{"formula": "4H-germanium", "case": "started as P63/mmc", "experiment": "Ge (Fd-3m): volume 22.64 Å³/atom (298 K, diffraction)", "xc": "MACE-MPA-0 (machine-learned potential)", "volume per atom [Å^3/atom]": 23.5}
{"formula": "lithium bismuthate (LiBiO3)", "sg": "R-3, rhombohedral", "xc": "DFT-PBEsol", "elastic stiffness constant C13 [GPa]": 19.14, "elastic stiffness constant C33 [GPa]": 83.56, "elastic stiffness constant C44 [GPa]": 7.10, "Poisson's ratio (Hill)": 0.361}
{"formula": "La2ScAlO6", "sg": "I4/m", "case": "+3% biaxial strain in the (001) plane", "xc": "PW91", "electron band mass [m₀]": 0.86}
{"formula": "BaSe3", "sg": "P-421m", "case": "+2.25% biaxial strain in the (001) plane", "xc": "PET-OMAD-S (machine-learned potential)", "lowest optical-branch frequency at the BZ center (negative for an imaginary mode) [cm⁻¹]": 50.46}